ThIrAlH$_2$ (space group P6$_3$/mmc)
functional: r2SCAN
magnetic moment: 0.08 μ_B/atom

(112)-oriented Ta$_2$Ru$_4$SnGe surface (space group P4/mmm)
functional: r2SCAN
electron work function: 4.36 eV

(112)-oriented titanium monoboride surface (space group Pnma)
functional: r2SCAN
specific surface energy: 3.31 J/m2

Na$_{18}$MnV$_5$Cl$_{36}$ (space group P$\bar{1}$)
functional: HSE06
V/N: 23.2 Å³/atom

(213)-oriented Pd$_2$CuAl surface (space group I4/mmm)
functional: r2SCAN
specific surface energy: 1.74 J/m2

Be2GaPN4 (space group I-42m)
functional: HSE06 with spin-orbit coupling where it matters, at 300 K
n-type DOS effective mass m$_d$* at the HSE06 level: 0.37 mₑ

Sr4Be4(PO4)4(OH)3F (space group P1)
functional: HSE06
computed E$_g$^dir: 7.67 eV
calculated density: 3.52 g/cm³
energy above the lowest-energy combination of other phases: 4 meV/atom

Ac$_4$FeAl$_3$O$_{12}$ (space group R$\bar{3}$m)
functional: r2SCAN+U
formation enthalpy: -3.47 eV per atom

(010)-oriented thallium tetrathiophosphate surface (space group Pnma)
functional: r2SCAN+rVV10
E$_{vac}$ − E$_{VBM}$ (semilocal DFT): 5.09 eV
χ (semilocal DFT): 2.89 eV

LiPdCuSn (space group F$\bar{4}$3m)
functional: r2SCAN+rVV10
modulus of rigidity (G): 28 GPa
Young modulus: 77 GPa

ReAlSi (space group P4/nmm)
functional: HSE06
computed E$_g$^dir: 1.65 eV

(001)-oriented Co$_2$Pd$_2$Pt surface (space group I4/mmm), slab: large
functional: r2SCAN
E$_{ads}$(O) from r2SCAN: 1.43 eV

molybdenum(IV) oxide (space group Pbcn)
functional: r2SCAN+U
maximum local magnetic moment: 1.19 μB
net magnetization: 0.67 T
modulus of the electron spin polarization P(E$_F$): 100 %
energy of the lowest non-ferromagnetic order relative to the ferromagnetic state: 7 meV per magnetic atom

(100)-oriented Cd$_{16}$PdTe$_{16}$ surface (space group I$\bar{4}$3m)
functional: r2SCAN
specific surface energy: 0.60 J/m2

KY$_2$AuO$_4$ (space group P$\bar{3}$m1)
functional: HSEsol
computed energy band gap: 3.61 eV

K2V2Mo2SiO12 (space group P212121)
functional: r2SCAN+rVV10
formation enthalpy: -2.48 eV per atom

LiUO$_2$(AsO$_4$)·4H$_2$O (space group P4/n)
functional: r2SCAN+D4
V/N: 10.7 Å³/atom
experiment: volume 11.02 Å³/atom (diffraction)

Ge$_{11}$Si$_5$O$_{32}$ (space group P$\bar{4}$)
functional: r2SCAN
modulus of rigidity (G): 23 GPa
Young modulus: 54 GPa

TlNi$_2$GeVO$_7$ (space group R$\bar{3}$)
functional: r2SCAN+U
calculated density: 5.91 g/cm³
energy above the lowest-energy combination of other phases: 29 meV/atom

NaCaScWO$_6$ (space group P2$_1$)
functional: r2SCAN+U
V/N: 11.8 Å³/atom

Zr$_2$TeS$_3$ (space group P$\bar{3}$m1)
functional: r2SCAN+rVV10
bulk modulus B: 32 GPa

SrLaScHfO6 (space group Pc), (11-2) surface
functional: r2SCAN
specific surface energy: 1.35 J/m2

LaMoN3 (space group R3c), neutral N vacancy
functional: r2SCAN
change in total cell magnetization due to one vacancy: 0.98 μB

Zr$_2$CuSi$_2$PSe (space group P4/nmm)
functional: r2SCAN+rVV10
magnetic moment: 0.00 μ_B/atom